At the r2SCAN level, VPbS2 in P6_3/mmc (remark: doubtful) shows a DOS within ~0.2 eV of EF of 0.374 states/eV per atom. At the LDA level, Al2NP in P3m1 (at a pressure of 6 GPa) shows a V/N of 14.0 Å³ per atom. According to PBE, CuInSe2 in P3m1 has a computed VBM–CBM gap of 0.00 eV. Experiment gives CuInSe2 (phase not stated) a band gap of 1.04 eV (direct, p-type). At the PBEsol level, TiCu in P6_3/mmc shows an enthalpy of formation of 0.09 eV per atom. As measured, TiCu (P4/nmm) has a formation enthalpy of -22.2 kJ/mol, or -0.115 eV/atom (powder, calorimetry). At the RPBE level, Pb2HfTiO6 in I4mm ((100) biaxial strain, ε = -1%) (remark: doubtful) shows a conduction-band effective mass of 0.88 m₀. At the HSEsol level, Sn3TiS5Se3 in P3m1 shows a computed VBM–CBM gap of 0.99 eV. At the rev-vdW-DF2 level, WMoTe4 in P-6m2 shows a lowest optical phonon frequency at Γ (imaginary shown as negative) of 24.12 1/cm. According to r2SCAN, cubic CsSnBr3 in Pm-3m ((110) biaxial strain, ε = +0.5%) has a V/N of 40.1 Å³ per atom. At the PBEsol level, In2GaP3 in I-4m2 ((001) biaxial strain, ε = -2%) shows a V/N of 23.1 Å³ per atom. At the SevenNet-l3i5 (machine-learned potential) level, GaAlAsSb in R3m shows a lowest optical phonon frequency at Γ (imaginary shown as negative) of 57.82 1/cm. According to PBE, FeCu2 in Fm-3m has a DOS within ~0.2 eV of EF of 0.853 states/eV per atom, a spin polarization P close to the Fermi level of -60.65 %, an elastic tensor component C11 of 94.63 GPa, an elastic tensor component C12 of 102.9 GPa, an elastic tensor component C44 of -8.33 GPa and a largest atomic spin magnetic moment of 2.736 μ_B. At the PBEsol level, Ni3O4 in Fd-3m (remark: doubtful) shows a theoretical density of 6.162 g/cm^3, an average nearest-neighbor distance of 1.894 Å, an a-axis lattice constant of 8.029 Å and an average Ni-site bond length (first coordination sphere) of 1.917 Å. At the PET-MAD-S 1.6 (machine-learned potential) level, Cu2PbGeS4 in I-4 (+2.4% (001) biaxial strain, out-of-plane dimension fixed) shows a lowest optical phonon frequency at Γ (imaginary shown as negative) of 42.83 1/cm. According to MACE-MPA-0+D3(BJ) (machine-learned potential), InGaSeTe in P-3m1 (remark: without LO-TO splitting) has a maximum zone-center phonon frequency (no LO-TO splitting) of 251 1/cm. According to PET-MAD-S 1.6 (machine-learned potential), AuIn5S8 in F-43m has a lowest optical phonon frequency at Γ (imaginary shown as negative) of 37.80 1/cm. At the rev-vdW-DF2 level, Pd2Se3S in P21 (-1% uniaxial strain along [010]) shows a maximum first-shell bond length around sulfur of 2.381 Å and a ⟨ε⊥⟩ of 0.707 %.